First-principles data

Compound	Space group	System	Theory	Remark	Result	experiment
YScIn2N4	Pmm2	-3% uniaxial strain along [001], other dimensions held	DFT (r2SCAN)	-	E_strain 13.74 meV per atom; σ_uniaxial (tensile > 0) -11.36 GPa	-
CGe2Pb2Si3	C2	-	DFT (r2SCAN)	-	mean shortest distance from Si to any other atom 2.059 Å; mean shortest distance from Pb to any other atom 2.420 Å	-
cubic NSc	-	-	OFR2	doubtful: the gap is so narrow that the bands may be crossed or inverted	theoretical energy band gap 0.07 eV	band gap = 0.9 eV
Ag₄S₅Se₃Si₂Zn₂	No. 1	-	hybrid DFT (HSE06)	-	theoretical energy band gap 2.60 eV	-
Ag₃Te₄V	No. 215	-	DFT-PBEsol	-	G_VRH 8.48 GPa; E_VRH 22.48 GPa; elastic modulus C11 38.22 GPa; elastic modulus C12 13.14 GPa; elastic modulus C44 6.49 GPa; Γ-point frequency of the computational cell's topmost phonon branch 256.3 cm^-1	-
O₄Pb₃Sr	No. 6	-	DFT (r2SCAN)	doubtful: it includes the strain energy of another functional's geometry	ΔHf -1.72 eV per atom	-
YZn₃	No. 221	-	hybrid DFT (HSE06)	-	ΔHf -0.23 eV per atom	YZn3 (Pnma): formation enthalpy = -158.2 kJ/mol (powder, 298 K, zinc vapour pressure by dew point)
AuIn₂PtTi₂	No. 187	-	MACE-MPA-0 (machine-learned potential)	without LO-TO splitting	highest optical phonon frequency at Γ 194 cm^-1	-
L12 Ni3Sn	Pm-3m	+0.8% uniaxial strain along [001]	HISS	-	density of states N(E) averaged over approximately EF ± 0.2 eV 0.297 states/eV per atom; average electron speed at the Fermi level 3.280 10⁵ m/s; E_strain 0.350 meV per atom; σ_uniaxial (tensile > 0) 1.282 GPa	-
MgSbSr	No. 139	-	DFT-PBEsol	without LO-TO splitting	highest optical phonon frequency at Γ 226 cm^-1	-
CdCs₂O₂	No. 139	-	DFT-PBEsol	-	volume 27.7 Å³ per atom	-
CuC₄N₂H₄Cl₂	No. 12	at 1.5 GPa	HSE06+D3(BJ)	without LO-TO splitting	highest optical phonon frequency at Γ 3272 cm^-1	-
FScSe	No. 12	-	rVV10	doubtful	electron band mass 1.06 m_0	-
MgNb₂O₆	No. 12	on the lattice of MgV2O6	hybrid DFT (HSE06)	-	theoretical Eg^dir 5.763 eV	unstrained MgNb2O6 (Pbcn): optical gap = 4.2 eV (single crystal, 15 K, optical absorption edge)
Pb3HgSnS5	R3m	-	hybrid DFT (HSE06)	-	D_calc 7.340 g/cm3; nearest-neighbor distance averaged over all atoms 2.887 Å; a 4.142 Å; lattice constant c 50.30 Å; average nearest-neighbor distance at the 6-coordinate Hg site 2.806 Å	-
Bi₂SbSc₃	No. 164	-	MACE-MPA-0 (machine-learned potential)	-	elastic modulus C44 45.60 GPa; Poisson's ratio νH in the Hill approximation 0.261; longitudinal wave velocity of the polycrystalline aggregate 3.945 km/s; shear sound speed (polycrystalline) 2.244 km/s; elastic Debye temperature θD 248.5 K	-
Sr2Y2CuAgSe6	Amm2	-	r²SCAN+SOC	doubtful: it includes the strain energy of another functional's geometry	ΔHf -1.78 eV per atom	-
HgPt₄	No. 166	-	hybrid DFT (HSE06)	-	volume 16.0 Å³ per atom	-
SrMgNiGa	R3m	-	r²SCAN-L	-	density of states N(E) averaged over approximately EF ± 0.2 eV 0.572 states/eV per atom; average electron speed at the Fermi level 4.964 10⁵ m/s	-
SrAl4S7	C2/c	-1% uniaxial strain along [010]	DFT (r2SCAN)	-	low-frequency dielectric constant 9.0	-
Hg₂Se₃TeZn₂	No. 115	-	DFT (r2SCAN)	without LO-TO splitting	highest optical phonon frequency at Γ 203 cm^-1	-
antiperovskite Mn₄N	No. 221	at 12 GPa	DFT-PBEsol	-	net magnetic moment μ 0.33 μB per atom	Mn4N (Pm-3m) at ambient pressure: saturation moment per atom = 0.24 μB (net moment per unit cell of Mn4N)
BiGeY	No. 63	-	HSEsol	-	density of states N(E) averaged over approximately EF ± 0.2 eV 0.318 states/eV per atom	-
In4P3Sb	Amm2	-	hybrid DFT (HSE06)	-	theoretical Eg^dir 0.320 eV	-